According to rev-vdW-DF2, TiTaSeTe3 (P3m1) has a density of states N(E) averaged over approximately EF ± 0.2 eV of 0.727 states/eV per atom. At the GGA-PBE level, kappa-Fe₃AlC shows a density of states N(E) averaged over approximately EF ± 0.2 eV of 0.919 states/eV per atom, a spin polarization near EF of -58.15 % and a maximum local spin moment of 1.075 μB. At the PW91 level, IrCu (R-3m) shows a density of states N(E) averaged over approximately EF ± 0.2 eV of 1.103 states/eV per atom and a mean magnitude of the group velocity on the Fermi surface of 3.871 10⁵ m/s. Measurements on LaCrO3 (Pnma) find an ordered moment of 2.49 μB (powder, for Cr, neutron diffraction). According to GGA-PBE, LaCrO₃ (P6₃/mmc) has a density of states N(E) averaged over approximately EF ± 0.2 eV of 0.623 states/eV per atom, a spin polarization near EF of 100 %, a maximum local spin moment of 2.879 μB and an E − E(Pm-3m) of 183.0 meV per atom. According to r2SCAN meta-GGA, a sheet of W4STe7 has a density of states N(E) averaged over approximately EF ± 0.2 eV of 0.138 states/eV per atom. At the PW91 level, W (Im-3m) shows a density of states N(E) averaged over approximately EF ± 0.2 eV of 0.456 states/eV per atom and a mean magnitude of the group velocity on the Fermi surface of 8.028 10⁵ m/s. At the GGA-PBEsol level, C₂Si₃ (Imm2) shows a density of states N(E) averaged over approximately EF ± 0.2 eV of 0.207 states/eV per atom. At the DFT-LDA level, TiMo₄ (Fmmm) shows a density of states N(E) averaged over approximately EF ± 0.2 eV of 0.824 states/eV per atom. According to DFT-LDA, Ni2PAsSe6 (Cm) has a density of states N(E) averaged over approximately EF ± 0.2 eV of 0.701 states/eV per atom. At the vdW-DF level, RuNiCu₂ (P4/mmm) (6 GPa) shows a density of states N(E) averaged over approximately EF ± 0.2 eV of 1.175 states/eV per atom. At the SCAN level, In3GaNSb3 (Pmm2) shows a density of states N(E) averaged over approximately EF ± 0.2 eV of 0.179 states/eV per atom. At the rev-vdW-DF2 level, Sn₄SSe₂Te (Pm) (fixed Ge₄SSe₂Te cell) (remark: doubtful) shows a density of states N(E) averaged over approximately EF ± 0.2 eV of 0.067 states/eV per atom. According to GGA-PBEsol, Cr₄AlPbC₂ (P-6m2) has a density of states N(E) averaged over approximately EF ± 0.2 eV of 0.954 states/eV per atom, a spin polarization near EF of 2.21 % and a maximum local spin moment of 0.744 μB. At the rSCAN level, LaRhSn₃ (I4mm) shows a density of states N(E) averaged over approximately EF ± 0.2 eV of 0.343 states/eV per atom. According to r2SCAN meta-GGA, InGa (Aem2) (+1.2% [001] uniaxial strain) has a density of states N(E) averaged over approximately EF ± 0.2 eV of 0.201 states/eV per atom, an E_strain of 0.562 meV per atom and a longitudinal stress in uniaxial tension (+) or compression (−) of 0.756 GPa. When CoPd3 (phase not stated) is measured, the ordered moment is 2 μB (for Co, neutron diffraction). According to WC, CoPd3 (P4/mmm) has a density of states N(E) averaged over approximately EF ± 0.2 eV of 1.560 states/eV per atom, a mean magnitude of the group velocity on the Fermi surface of 1.995 10⁵ m/s, a spin polarization near EF of -58.09 % and a maximum local spin moment of 2.061 μB. At the rev-vdW-DF2 level, TiNbN₂ (P4/mmm) (+0.5% [001] uniaxial strain) shows a density of states N(E) averaged over approximately EF ± 0.2 eV of 0.452 states/eV per atom, a mean magnitude of the group velocity on the Fermi surface of 8.080 10⁵ m/s, an E_strain of 0.598 meV per atom and a longitudinal stress in uniaxial tension (+) or compression (−) of 3.091 GPa. According to GGA-PBE, CaS₃ (Pmm2) (2 GPa) (remark: doubtful) has a density of states N(E) averaged over approximately EF ± 0.2 eV of 0.162 states/eV per atom. According to GGA-PBEsol, ZrPtCo₂Si₄ (Pm) (8 GPa) has a density of states N(E) averaged over approximately EF ± 0.2 eV of 0.422 states/eV per atom. At the PBEsol+SOC level, η-Cu2In (P63/mmc) (at 10 GPa) shows a density of states N(E) averaged over approximately EF ± 0.2 eV of 0.169 states/eV per atom. At the MS2 level, TiMoGeSi3 (Amm2) shows a density of states N(E) averaged over approximately EF ± 0.2 eV of 0.402 states/eV per atom. At the GGA-PBEsol level, Hf₂AuAl₃ (R-3m) (biaxially strained by +2.4% in the (11-20) plane, cell otherwise fixed) shows a density of states N(E) averaged over approximately EF ± 0.2 eV of 0.698 states/eV per atom. According to optB88-vdW, NbSn₂Te₆ (C2/m) (fixed NbPt₂Te₆ cell) has a density of states N(E) averaged over approximately EF ± 0.2 eV of 0.560 states/eV per atom. At the GGA-PBE level, shandite-type Ni₃Pb₂Se₂ (R-3m) (+1.5% isotropic strain within the (10-10) plane) shows a density of states N(E) averaged over approximately EF ± 0.2 eV of 0.546 states/eV per atom, an E_strain of 2.052 meV per atom and a ⟨σ∥⟩ (tension positive) of 1.067 GPa. At the GGA-PBE level, a freestanding sheet of TaPtS₃Se (in-plane εxx = εyy = +1%) shows a density of states N(E) averaged over approximately EF ± 0.2 eV of 0.632 states/eV per atom. According to GGA-PBE, IrPt2NiSi4 (Pm) (+1.5% biaxial strain in the (100) plane, other dimensions held) has a density of states N(E) averaged over approximately EF ± 0.2 eV of 0.277 states/eV per atom, an E_strain of 7.979 meV per atom and a ⟨σ∥⟩ (tension positive) of 5.790 GPa. According to GGA-PBEsol, ZrTiSi₂ (P2₁/m) has a density of states N(E) averaged over approximately EF ± 0.2 eV of 0.309 states/eV per atom. Experimentally, Fe (Fm-3m) has an ordered moment of 0.7 μB (fcc, for Fe, metastable fcc phase). At the r2SCAN meta-GGA level, fcc Fe (Fm-3m) (remark: not the ground state) shows a density of states N(E) averaged over approximately EF ± 0.2 eV of 0.793 states/eV per atom, a mean magnitude of the group velocity on the Fermi surface of 4.508 10⁵ m/s, a spin polarization near EF of -66.76 % and a maximum local spin moment of 2.927 μB. At the BLYP level, B82 Ni₂In (12 GPa) (remark: doubtful: the average over energy may be far from the value at the Fermi level itself, and can even change the other way) shows a density of states N(E) averaged over approximately EF ± 0.2 eV of 0.586 states/eV per atom. According to GGA-PBE, PdPt₃Ge₄ (Pm) has a density of states N(E) averaged over approximately EF ± 0.2 eV of 0.274 states/eV per atom. At the RPBE level, ZrHfSi₂ (P2₁/m) (fixed ZrTiSi₂ cell) shows a density of states N(E) averaged over approximately EF ± 0.2 eV of 0.235 states/eV per atom. According to r2SCAN meta-GGA, CoTiAl (F-43m) has a density of states N(E) averaged over approximately EF ± 0.2 eV of 1.049 states/eV per atom and a mean magnitude of the group velocity on the Fermi surface of 3.442 10⁵ m/s.